Simulation summary

Calculations on tetragonal ZrGeO<sub>4</sub> (space group I-4m2, tetragonal) with PET-OMat-S+D3(BJ) (machine-learned potential) yield a lowest optical phonon at the zone centre (negative if imaginary) of 149.4 cm⁻¹, a mean lattice thermal conductivity at 300 K of 8.587 W/(m K), a lattice thermal conductivity across the c axis at 300 K of 9.481 W/(m K), a lattice thermal conductivity along the c axis at 300 K of 6.798 W/(m K) and a mean lattice thermal conductivity at 300 K with a single isotope of each element of 8.655 W/(m K).

Calculations on trigonal HfSn<sub>2</sub>O<sub>6</sub> (space group P-31m, trigonal) with rev-vdW-DF2 yield a calculated smallest direct gap of 2.741 eV.

With PBEsol+D3, we obtain for orthorhombic AsNO (space group I2<sub>1</sub>2<sub>1</sub>2<sub>1</sub>, orthorhombic) a volume of 14 Å³ per atom.

Calculations on monoclinic Sr<sub>2</sub>Ag<sub>4</sub>Ga<sub>2</sub>SnSi (space group C2, monoclinic) with DFT (r2SCAN) yield a mean distance from Sn to its 8 nearest neighbours of 2.997 Å and a mean distance from Si to its 8 nearest neighbours of 2.873 Å.

Calculations on hexagonal SrPd<sub>2</sub>Al (space group P6<sub>3</sub>/mmc, hexagonal) with SevenNet-l3i5 (machine-learned potential) yield an elastic constant C44 of 18.01 GPa, a Poisson's ratio (Hill average) of 0.346, a longitudinal speed of sound in a polycrystal of 3.925 km/s, a transverse speed of sound in a polycrystal of 1.904 km/s and an elastic Debye temperature of 226.6 K.

Calculations on Ba2SrPbTe4 (space group P2/m) with AM05 (remark: doubtful: it includes the strain energy of another functional's geometry) yield an energy of formation of -1.4 eV per atom.

Calculations on rhombohedral CdSb<sub>2</sub>PbO<sub>6</sub> (space group R3, rhombohedral) with DFT-LDA yield a volume of 15 Å³ per atom.

With rSCAN, we obtain for rhombohedral KNaSn<sub>2</sub>Cl<sub>6</sub> (space group R3, rhombohedral) (remark: doubtful: it includes the strain energy of another functional's geometry) an energy of formation of -1.5 eV per atom.

Measurements on CoPt (P4/mmm) find a net moment of 1.2 μB/atom. Calculations on fct CoPt with DFT (PBEsol) yield a net moment of 1.1 μB per atom.

Calculations on orthorhombic Sr<sub>3</sub>PbSe<sub>4</sub> (space group Pmmm, orthorhombic) with DFT (r2SCAN) (remark: without LO-TO splitting) yield a top optical phonon of 158 cm⁻¹.

With HISS, we obtain for ZrCl4 (space group I-42m) (at 2 GPa) a calculated smallest direct gap of 6.267 eV.

Calculations on tetragonal CaNi<sub>2</sub>Sn<sub>2</sub>O<sub>7</sub> (space group I4/mmm, tetragonal) with optPBE-vdW (remark: not the ground state) yield a net moment of 0.3 μB per atom.

With hybrid DFT (HSE06), we obtain for hexagonal CsYTe<sub>2</sub> (space group P6<sub>3</sub>/mmc, hexagonal) (constrained to the CsLaTe<sub>2</sub> lattice) a calculated smallest direct gap of 2.828 eV.

Calculations on orthorhombic CaHN (space group Pnma, orthorhombic) with DFT (PBEsol) yield a static permittivity of 32.

With DFT (PBEsol), we obtain for orthorhombic Ir<sub>2</sub>RhAl<sub>3</sub> (space group Cmmm, orthorhombic) ((001) biaxial strain, ε = +1%) a density of states within about 0.2 eV of the Fermi level of 0.358 states/eV per atom, an energy relative to the unstrained cell of 3.303 meV/atom and a mean in-plane stress, positive in tension of 3.658 GPa.

Calculations on monoclinic AsSeI (space group P2<sub>1</sub>/m, monoclinic) with rVV10 (remark: without LO-TO splitting) yield a top optical phonon of 225 cm⁻¹.